Simulation summary

Nb3Se2, neutral Nb vacancy (10-fold site) in a sheet, 45-atom supercell by DFT (LDA) -> N(E) within ~0.4 eV of EF 0.452 states/eV per atom
(100)-oriented Cs2AgCuBr6 surface (I4/mmm), 3.7 Å thick layer by DFT-HSE06 -> calculated energy band gap 1.22 eV
MgAg6Al (P4/mmm) by DFT-HSE06 -> N(E) within ~0.4 eV of EF 0.242 states/eV per atom
TiAuZnGa (Pmmm), neutral Au vacancy, 32-atom host supercell, chemical potentials taken from the elemental phases by DFT (LDA) (remark: doubtful: it includes the strain energy of another functional's geometry) -> formation enthalpy 2.34 eV
(010)-oriented Ga2AlAs3 surface (Cc), 10.4 Å thick layer by HLE16 -> VBM depth below vacuum 6.41 eV
Mg6S5Se (C2/m), (010) surface, 16.6 Å film by SCAN+rVV10 -> VBM depth below vacuum 5.21 eV
Cd2Mn3O8 (C2/m) by DFT (LDA) (remark: not the ground state) -> largest local spin magnetic moment μ_spin 2.958 μ_B
SbVO4 (I41md) by DFT-PBEsol (remark: doubtful: the moment doesn't fit the electron count, so bands are partly filled on this k-mesh) -> N(E) within ~0.4 eV of EF 0.314 states/eV per atom, spin polarization around the Fermi energy 72.63 %, largest local spin magnetic moment μ_spin 1.476 μ_B
AgInSe2 (P21) by DFT-PBEsol -> calculated energy band gap 0.00 eV; vs experimental value: AgInSe2 (I-42d): band gap = 1.18 eV
LaNiBi (P63/mmc), Bi-site Pb, 1-in-12 replacement by DFT-PBEsol (remark: doubtful: the average over energy may be far from the value at the Fermi level itself, and can even change the other way) -> N(E) within ~0.4 eV of EF 0.599 states/eV per atom
PbAl2TiO6 (C2/c) by DFT-r2SCAN -> formation energy per atom -2.82 eV/atom
(10-10)-oriented Nb2CoAl3 surface (P63/mmc), 4.4 Å thick layer by DFT-PBEsol -> calculated energy band gap 0.00 eV
MnRu4FeGa2 (P4/mmm) by DFT-PBEsol -> N(E) within ~0.4 eV of EF 0.657 states/eV per atom, largest local spin magnetic moment μ_spin 2.669 μ_B
Ag3Zn3In (P63/m), neutral In on the Zn site, 28-atom host supercell, chemical potentials taken from the elemental phases by SG4 (remark: doubtful: it includes the strain energy of another functional's geometry) -> formation enthalpy 0.17 eV
TaRuPd2 (P4/mmm), Ni substituting for Ru, 1 in 8 by DFT-PBEsol -> lattice parameter a 3.809 Å, c-axis lattice parameter 4.021 Å, mean dopant-site bond length (CN = 12) 2.727 Å, relative change in volume per atom -0.506 %
ordered Hf2BiSb0.5As0.5 (P-3m1), As-site Si, 1-in-4 replacement by DFT-PBEsol -> N(E) within ~0.4 eV of EF 0.351 states/eV per atom
Rb2ThPbS4 (P2/m), Sr substituting for Pb, 1 in 4 by rev-vdW-DF2 (remark: doubtful: it includes the strain energy of another functional's geometry) -> substitutional energy -3.30 eV
LuCuAl (P31m), neutral Al on the Cu site (6-fold site), 27-atom host supercell, chemical potentials taken from the elemental phases by DFT-PBEsol (remark: doubtful) -> formation enthalpy 0.56 eV
(100)-oriented SrIr2As2 surface (I4/mmm), 6.1 Å thick layer by DFT-HSE06 -> N(E) within ~0.2 eV of EF 0.329 states/eV per atom
MgPd5Te (P4/mmm), neutral Te vacancy, 28-atom supercell by DFT-r2SCAN -> N(E) within ~0.4 eV of EF 0.494 states/eV per atom
CaAgAl6 (P4/mmm), neutral Ag on the Ca site, 32-atom supercell by DFT-HSE06 -> N(E) within ~0.4 eV of EF 0.255 states/eV per atom
Ba2CaAu (R3m) by HISS -> N(E) within ~0.2 eV of EF 1.050 states/eV per atom, average Fermi velocity 2.588 10⁵ m/s
BaLaAu2Zn2 (P-3m1), Zn-site Ga, 1-in-8 replacement by DFT-PBEsol -> substitutional energy -0.33 eV
inverse spinel NiGa2O4 (Imma) by r2SCAN+rVV10 (remark: not the ground state) -> calculated widest band gap in the vicinity of the Fermi level 1.528 eV, calculated energy gap between occupied and unoccupied states 1.528 eV; vs experimental value: NiGa2O4 (alloy, Fd-3m): band gap = 3.8 eV (film, spectroscopic ellipsometry)
Hf2InC (R3m), Hf-site Ti (site 1 of 2), 1-in-14 replacement by DFT-HSE06 -> N(E) within ~0.4 eV of EF 0.223 states/eV per atom
chalcopyrite CdSiAs2 (I-42d), Cd-site Mn, 1-in-8 replacement by DFT-r2SCAN -> lattice parameter a 5.906 Å, c-axis lattice parameter 10.90 Å, mean dopant-site bond length (CN = 4) 2.564 Å, relative change in volume per atom -0.740 %
(001)-oriented VW2 surface (I4/mmm), 18.5 Å thick layer by DFT (LDA) -> work function 3.86 eV
ZrMoO4 (Cmmm), neutral Zr vacancy, 24-atom host supercell, chemical potentials taken from the elemental phases by DFT-HSE06 (remark: doubtful: it includes the strain energy of another functional's geometry) -> formation enthalpy 7.70 eV
(10-10)-oriented Hf2VN3 surface (P-3m1), 8.1 Å thick layer by DFT-PBEsol (remark: doubtful) -> surface formation energy 2.68 J m-2
FeNiGe (P-62m) by mBEEF (remark: doubtful: it includes the strain energy of another functional's geometry) -> formation energy per atom -0.22 eV/atom
SrPdAuSi2 (I-4m2) by DFT-PBEsol -> N(E) within ~0.4 eV of EF 0.437 states/eV per atom
(11-20)-oriented Hf4AuSnN2 surface (P-6m2), 8.1 Å thick layer by DFT-r2SCAN -> surface formation energy 1.74 J m-2